DFT results

marcasite-type ruthenium diarsenide, +1% uniaxial strain parallel to [010] | SevenNet-0 (machine-learned potential) | volume per atom 17.3 A^3/atom [experimental value: unstrained RuAs2 (Pnnm): volume = 16.61 Å³/atom (diffraction)]
IrCoNiAl3 [P4mm, #99] | DFT (PBEsol) | volume per atom 12.2 A^3/atom
Ag2ZnSnTe4 [I-42m], -4.5% uniaxial strain along [001] | DFT (PBE) | volume per atom 33.3 A^3/atom
alpha-cobalt metal [P6_3/mmc, #194] | MEAM (force field) | volume per atom 11.1 A^3/atom [experimental value: volume = 11.07 Å³/atom (diffraction)]
1T-HfS2 [P-3m1], -0.5% biaxial strain in the (0001) plane | MACE-MPA-0+D3(BJ) (machine-learned potential) | volume per atom 21.4 A^3/atom
TiMo [Pm-3m, #221] | optB88-vdW | volume per atom 15.7 A^3/atom
Mg2TlCd [F-43m, #216] | MS2 | volume per atom 22.9 A^3/atom
ordered WSe0.5Te1.5 [P3m1, #156] | SevenNet-l3i5+D3(BJ) (machine-learned potential) | volume per atom 23.2 A^3/atom
TaCrCN [Pmm2, #25] | DFT (PBE) | volume per atom 9.8 A^3/atom
MgTi2CrO6 [P1, #1] | PBE+U | volume per atom 10.8 A^3/atom
ordered MgSn0.5Si0.5As2 [I-4, #82] | DFT (PBEsol) | volume per atom 25.4 A^3/atom
RuNi [R-3m, #166] | PET-MAD-S 1.6 (machine-learned potential) | volume per atom 12.1 A^3/atom